Crystal, Symmetry, System, Functional, Remark, Result, experimental value
TiZrN2, R-3m, -, DFT-LDA, -, length of lattice vector a 3.084 Å; cell parameter along the c axis 15.06 Å, -
AlInCdO4(11-20) surface, R3m, 8.4 Å slab, SevenNet-0+D3(BJ) (machine-learned potential), -, surface energy γ 1.00 J m-2, -
GaAl3In2Sc2N8, C2/m, -, DFT (PBEsol), -, atomic volume 10.2 Å³ per atom, -
WC-type niobium nitride(11-20) surface, -, 10.3 Å slab, SevenNet-l3i5 (machine-learned potential), -, surface energy γ 2.75 J m-2, -
Sn2Si3Ge5C10, C2, -, mBJ, -, computed electronic band gap 2.07 eV, -
C15 Ir2Y, -, "V_Y^{0} center, 24 atoms per supercell", r2SCAN meta-GGA, -, "avg. 1NN radial relaxation around the defect (+ outward, − inward) -0.045 Å; maximum displacement of a host atom from its unrelaxed position 0.390 Å", -
zinc-blende indium arsenide, F-43m, -, DFT (PBE), "doubtful: the k-mesh, or the interpolation on it, may be too coarse", Hill-averaged shear modulus G_H 18.84 GPa; Young's modulus E in the Hill approximation 50.05 GPa; elastic stiffness coefficient c11 66.39 GPa; elastic stiffness coefficient c12 39.73 GPa; elastic stiffness coefficient c44 23.75 GPa; ν (Hill average) 0.328, "shear modulus 30.5 GPa (isotropic average), Young's modulus 76 GPa (polycrystal), C11 83.3 GPa (single crystal, 300 K), C12 45.3 GPa (cubic, 298 K), C44 39.5 GPa (293 K), Poisson's ratio 0.282 (isotropic average of measured elastic constants)"
Cd2ZnSe3, I-4m2, "(100) surface, 6.4 Å film", HSE06@PBE, -, IP 6.21 eV, -
Sb4Se3Te3, P2/m, -, HSE06 hybrid DFT, "doubtful: the step to a band edge, which was taken from another method's bands, may not hold here", computed electronic band gap 0.00 eV, Sb2Se1.5Te1.5 (alloy): optical gap 0.09 eV (optical properties)
C54 titanium digermanide(001) surface, -, 10.9 Å slab, DFT (PBEsol), -, surface energy γ 1.76 J m-2, -
MnP-type PdSi, Pnma, "(001) surface, 9.1 Å film", DFT (PBEsol), -, E_vac − E_F 4.74 eV, -
AgI (silver iodide), I4/mmm, "Te_I center, doped at 1 in 16, biaxially strained by -0.8% in the (001) plane", PET-OMat-S (machine-learned potential), doubtful: it relaxed to a cell whose proportions differ from the given one's by over 8%, substitution energy E_sub 0.68 eV, -